Computed values

MgIrRuCoC in Pmmm, #47, 3/3 superlattice
functional: DFT-r2SCAN
mean atomic volume: 12.3 Å³/atom

ordered PtIn1.5Ga0.5 in Pn-3m, #224
functional: PET-MAD-S 1.6 (machine-learned potential)
mean atomic volume: 20.9 Å³/atom

HfRuGe in Pnma, #62
functional: PET-OMAD-S (machine-learned potential)
mean atomic volume: 16.1 Å³/atom

MoWFe2Pt4 in P4/mmm, 2 + 2 superlattice
functional: DFT-PBEsol
mean atomic volume: 14.2 Å³/atom

2H-silver aluminate
functional: MACE-MPA-0 (machine-learned potential)
mean atomic volume: 11.5 Å³/atom
observed: volume 11.09 Å³/atom (diffraction)

SrCaPb in Pnma
functional: SevenNet-0 (machine-learned potential)
mean atomic volume: 36.8 Å³/atom
observed: volume 35.84 Å³/atom (diffraction)

La2Lu2SiGeO in I4mm, 1 + 1 superlattice
functional: DFT-r2SCAN
mean atomic volume: 23.2 Å³/atom

ordered Zr0.5Ti0.5Cl2Br2 in P-1, #2, 2/2 superlattice
functional: rev-vdW-DF2
mean atomic volume: 28.6 Å³/atom

Nb2NiPt in Pmm2, 1 + 1 superlattice
functional: DFT-PBEsol
mean atomic volume: 15.0 Å³/atom

Cu2TlInSe4 in P2221, 2 + 2 superlattice
functional: DFT-PBEsol
mean atomic volume: 24.5 Å³/atom

Sc4RuCuAgGa in R-3m, #166, 2/2 superlattice
functional: DFT-PBEsol
mean atomic volume: 17.4 Å³/atom

Pb3SnSe4 in C2/m
functional: SevenNet-0 (machine-learned potential)
mean atomic volume: 29.6 Å³/atom

CoIr2Si2 in P-3m1, #164
functional: r2SCAN+rVV10
mean atomic volume: 13.1 Å³/atom

NbMoW6 in Pmmn, #59, 2/2 superlattice
functional: DFT-r2SCAN
mean atomic volume: 16.1 Å³/atom

BaPt2Cu2Au in Cccm, #66
functional: r2SCAN+rVV10
mean atomic volume: 18.6 Å³/atom

AlB2-type yttrium diboride
functional: SevenNet-0 (machine-learned potential)
mean atomic volume: 12.2 Å³/atom
observed: volume 12.12 Å³/atom (diffraction)